First-principles data

SnVSbO6 (space group #102)
functional: r2SCAN+U
volume per atom: 11.4 Å³ per atom

Ca2ScIn3 (space group #65)
functional: r2SCAN meta-GGA
volume per atom: 26.1 Å³ per atom

VMnRu (space group #156)
functional: r2SCAN meta-GGA
volume per atom: 13.4 Å³ per atom

Na2ZnSi3O8 (space group P21)
functional: r2SCAN meta-GGA
volume per atom: 12.6 Å³ per atom
lab value: volume 12.84 Å³/atom (diffraction)

La2ScPd4Si3 (space group #115)
functional: r2SCAN meta-GGA
volume per atom: 19.3 Å³ per atom

Rb7H5Cl (space group #63)
functional: r2SCAN+rVV10
volume per atom: 32.2 Å³ per atom

RbGdMgSe3 (space group #63)
functional: r2SCAN+rVV10
volume per atom: 29.8 Å³ per atom

Ag2Zr(SeO3)2F2 (space group Cmce)
functional: r2SCAN meta-GGA
volume per atom: 14.1 Å³ per atom
lab value: volume 13.97 Å³/atom (293 K, diffraction)

Mg3Ni7As4 (space group #12)
functional: r2SCAN meta-GGA
volume per atom: 13.7 Å³ per atom

K4Y3InS8 (space group R-3m)
functional: r2SCAN+rVV10
volume per atom: 25.1 Å³ per atom

Co4NiIr3 (space group #12)
functional: r2SCAN meta-GGA
volume per atom: 12.4 Å³ per atom

Co2Pt (space group #12)
functional: r2SCAN meta-GGA
volume per atom: 12.6 Å³ per atom

La2NiCu5 (space group #63)
functional: r2SCAN meta-GGA
volume per atom: 17.8 Å³ per atom

Ba2Pd5Ge4 (space group #64)
functional: r2SCAN meta-GGA
volume per atom: 21.1 Å³ per atom
lab value: volume 20.69 Å³/atom (173 K, diffraction)

Rb2EuF4 (space group I4/mmm)
functional: r2SCAN meta-GGA
volume per atom: 22.6 Å³ per atom

SrPd2Au10 (space group #69)
functional: r2SCAN meta-GGA
volume per atom: 18.9 Å³ per atom

Cs2AuVS4 (space group Fddd)
functional: r2SCAN+rVV10
volume per atom: 29.3 Å³ per atom

Cr2(PO4)3 (space group #148)
functional: r2SCAN+U
volume per atom: 12.3 Å³ per atom

La8PdGe5 (space group I-4)
functional: r2SCAN meta-GGA
volume per atom: 29.3 Å³ per atom

CuScOS (space group R-3m)
functional: r2SCAN meta-GGA
volume per atom: 13.6 Å³ per atom

SrPd2Si (space group #63)
functional: r2SCAN meta-GGA
volume per atom: 20.3 Å³ per atom

NaVO(PO4) (sodium vanadium oxyphosphate) (space group #14)
functional: r2SCAN+U
volume per atom: 11.0 Å³ per atom
lab value: volume 11.10 Å³/atom (293 K, diffraction)

MnPdTeO6 (space group #163)
functional: r2SCAN+U
volume per atom: 11.7 Å³ per atom

CaInTaO5 (space group #15)
functional: r2SCAN meta-GGA
volume per atom: 15.1 Å³ per atom